We ran SOGGA on Ba₂MoO₄ (I4/mmm, tetragonal) and found that its density of states within about 0.4 eV of the Fermi energy is 0.401 states/eV per atom.
When the (010) surface of Li2ZrO3 (Cmmm) (19.0 Å film) is calculated with GGA-PBEsol, the surface energy is 0.6 J/m2.
We ran r2SCAN+SOC on Ba₃Ge₄ (Immm, orthorhombic) (remark: doubtful: it includes the strain energy of another functional's geometry) and found that its formation energy per atom is -0.6 eV/atom.
When the MgZr₃Pt₂PdAl₂(110) surface (Amm2, orthorhombic) (3.5 Å thin film) is calculated with GGA-PBEsol, the surface energy is 1.9 J/m2.
When the LiZrRhPb(110) surface (F-43m, cubic) (6.9 Å thin film) is calculated with HISS+SOC, the electron affinity (EA) is 3.1 eV.
We ran r2SCAN+SOC on RbCaBrI₂ (P2₁/m, monoclinic) (remark: doubtful: it includes the strain energy of another functional's geometry) and found that its formation energy per atom is -2.0 eV/atom.
When Al2SiTe (I-42d) is calculated with DD-r2SCANH, the calculated widest band gap in the vicinity of the Fermi level is 1.738 eV and the calculated E_LUMO − E_HOMO is 1.738 eV.
We ran GGA-PBEsol on a (100) surface slab of RhPdAs (approximately 8 Å thick, indexed in the ordered unit cell, with Co on the outermost Rh sites) and found that its density of states within about 0.2 eV of the Fermi energy is 0.712 states/eV per atom, its spin polarization near E_F is -3.70 % and its largest local magnetic moment (spin contribution) is 0.226 Bohr magnetons.
We ran GGA-PBEsol on sodium incorporated on the barium sublattice (Na_Ba) (site 1 of 3) in Ba₅Ta₄O₁₅ (P-3m1, trigonal) (1 of 5 replaced) (remark: doubtful) and found that its total magnetization of the cell is 0.524 Bohr magnetons and its largest local magnetic moment (spin contribution) is 0.042 Bohr magnetons.
We ran r2SCAN+rVV10 on Sc₅Ru₄In (P4/mmm, tetragonal) and found that its formation energy per atom is -0.6 eV/atom.
We ran GGA-PBEsol on Ba₃FeTaNbO₉ (P3m1, trigonal) and found that its net spin moment is 0.3 μ_B/atom.
When BaZn₂Al₅ (Immm, orthorhombic) is calculated with PET-MAD-S 1.6 (machine-learned potential), the incompressibility is 63 GPa.
When Sb substituting for Cd (next to 1 Se and 3 Te) in Cd3ZnSeTe3 (Pmm2) (1 in 12) is calculated with r²SCAN, the calculated widest band gap in the vicinity of the Fermi level is 0.605 eV and the calculated E_LUMO − E_HOMO is 0.266 eV.
When manganese incorporated on the iron sublattice (Mn_Fe) in FePS (P2₁/c, monoclinic) (1 of 12 replaced) is calculated with LDA, the total magnetization of the cell is 0.993 Bohr magnetons and the largest local magnetic moment (spin contribution) is 0.810 Bohr magnetons.
We ran HSE on the Mg₅CdS₆(010) surface (C2/m, monoclinic) (5.5 Å thin film) and found that its calculated energy band gap is 1.2 eV.
We ran LDA on Ca₂PdCuP₂ (P-6m2, hexagonal) and found that its density of states within about 0.4 eV of the Fermi energy is 0.363 states/eV per atom.
When Ag substituting for Pd in ScPdP (P31m) (1 in 9) is calculated with GGA-PBEsol, the ΔE_sub is 1.4 eV.
When tungsten incorporated on the zirconium sublattice (W_Zr) in zirconium triselenide (ZrSe₃) (P2₁/m, monoclinic) (1 of 12 replaced) is calculated with SevenNet-l3i5 (machine-learned potential) (remark: doubtful: it includes the strain energy of another functional's geometry), the ΔE_sub is 4.2 eV.
We ran rVV10 on bromine incorporated on the tellurium sublattice (Br_Te) (site 2 of 5) in ordered PtS₀.₇₅Te₁.₂₅ (P3m1, trigonal) (1 of 20 replaced) and found that its density of states within about 0.4 eV of the Fermi energy is 0.398 states/eV per atom.
When LaTi₇Ni₄ (I-4m2, tetragonal) (intermediate defect pair) is calculated with GGA-PBEsol, the density of states within about 0.4 eV of the Fermi energy is 1.392 states/eV per atom and the defect–defect interaction energy (negative if attractive) is -0.276 eV.
When tungsten incorporated on the titanium sublattice (W_Ti) (next to 5 C and 1 N) in TiNbCN (C2/m, monoclinic) (1 of 12 replaced) is calculated with r²SCAN, the density of states within about 0.4 eV of the Fermi energy is 0.383 states/eV per atom.
When neutral antisite antimony on the arsenic sublattice (Sb_As) (site 1 of 2) in ordered GaP₀.₂₅As₀.₅Sb₀.₂₅ (Pm, monoclinic) (32-atom cell, chemical potentials of the pure elements) is calculated with optB86b-vdW (remark: doubtful: it includes the strain energy of another functional's geometry), the formation energy E_f is 0.6 eV.
When the Nb₄B₂SnS(11-20) surface (P-6m2, hexagonal) (4.9 Å thin film) is calculated with GGA-PBEsol, the density of states within about 0.2 eV of the Fermi energy is 0.756 states/eV per atom.
We ran r²SCAN on Mg₁₀Zn₂Sc (P1, triclinic) (close dopant pair) and found that its minimum distance between the two zinc atoms is 2.677 Å.
We ran GGA-PBEsol on the CsKS(100) surface (P4/nmm, tetragonal) (10.1 Å thin film) and found that its surface energy is 0.2 J/m2.
As measured, FeTiO3 (R-3) has a volume of 10.53 Å³/atom (diffraction). When ilmenite (ferrous titanate) is calculated with SevenNet-l3i5 (machine-learned potential), the atomic volume is 11 Å3/atom.
When cadmium incorporated on the indium sublattice (Cd_In) (site 1 of 2) in Ag₂In (P-62m, hexagonal) (Cd doping level: 11.1%) is calculated with GGA-PBEsol (remark: doubtful: the k-mesh, or the interpolation on it, may be too coarse), the density of states within about 0.4 eV of the Fermi energy is 0.245 states/eV per atom.
We ran r²SCAN on carbon incorporated on the nitrogen sublattice (C_N) in Hf₂GeN (P6₃/mmc, hexagonal) (1 of 8 replaced) and found that its density of states within about 0.4 eV of the Fermi energy is 0.347 states/eV per atom.
We ran revTPSS on NbRh₂Pd (P4/mmm, tetragonal) and found that its density of states within about 0.4 eV of the Fermi energy is 0.644 states/eV per atom.
When neutral antisite indium on the arsenic sublattice (In_As) in In₃P₂As (Pmm2, orthorhombic) (24 atoms per supercell) is calculated with r²SCAN, the mean outward relaxation of the nearest neighbours around the defect is 0.116 Å and the maximum host-atom displacement Δr_max is 0.140 Å.
We ran HSE12 on the Li₄BaBi₂(10-10) surface (R-3m, rhombohedral) (5.6 Å thin film) (remark: doubtful: it includes the strain energy of another functional's geometry) and found that its surface energy is 0.6 J/m2.
When the MnP-type palladium monogermanide(110) surface (Pnma, orthorhombic) (6.1 Å thin film) is calculated with r²SCAN, the vacuum work function is 4.6 eV.